{"compound": "Br2ICl", "space_group": "C2/m, monoclinic", "system": "+3% biaxial strain parallel to (001), zero out-of-plane strain", "method": "HSE06+D3", "calculated band gap E_g [eV]": 2.28}
{"compound": "BaCa3Te4", "space_group": "P4/mmm", "system": "at 2 GPa", "method": "DFT (LDA)", "calculated band gap E_g [eV]": 1.03}
{"compound": "L21 GaNi2V", "method": "r2SCAN+SOC", "calculated band gap E_g [eV]": 0.00}
{"compound": "InYTe2", "space_group": "R-3m, rhombohedral", "method": "r2SCAN0", "calculated band gap E_g [eV]": 1.19}
{"compound": "Ca3MgSr2Ba6", "space_group": "Imm2, orthorhombic", "system": "+0.75% [100] uniaxial strain", "method": "HSE12", "calculated band gap E_g [eV]": 0.00}
{"compound": "tetradymite (Bi2Te2S)", "system": "+3.38% shear deformation between [1-100] and [0001]", "method": "hybrid DFT (HSE06)", "calculated band gap E_g [eV]": 0.73, "observed": "unstrained Bi2Te2S (R-3m): band gap = 0.22 eV (polycrystal, from the Seebeck coefficient against temperature)"}
{"compound": "Sb2AlP2As", "space_group": "P-3m1", "method": "DFT (LDA)", "calculated band gap E_g [eV]": 0.00}
{"compound": "Al5P4Sb", "space_group": "Imm2, orthorhombic", "method": "DFT (PBEsol)", "calculated band gap E_g [eV]": 0.41}
{"compound": "Be4Li2NaKP4", "space_group": "C2/m, monoclinic", "method": "vdW-DF2", "calculated band gap E_g [eV]": 1.43}
{"compound": "antimony oxybromide", "space_group": "P4/nmm, tetragonal", "method": "HSEsol", "calculated band gap E_g [eV]": 2.27}
{"compound": "Sn6NiCoRe4", "space_group": "Immm, orthorhombic", "method": "hybrid DFT (HSE06)", "calculated band gap E_g [eV]": 0.00}
{"compound": "NaLiGa2Te4", "space_group": "I-4", "method": "mBEEF", "calculated band gap E_g [eV]": 2.03}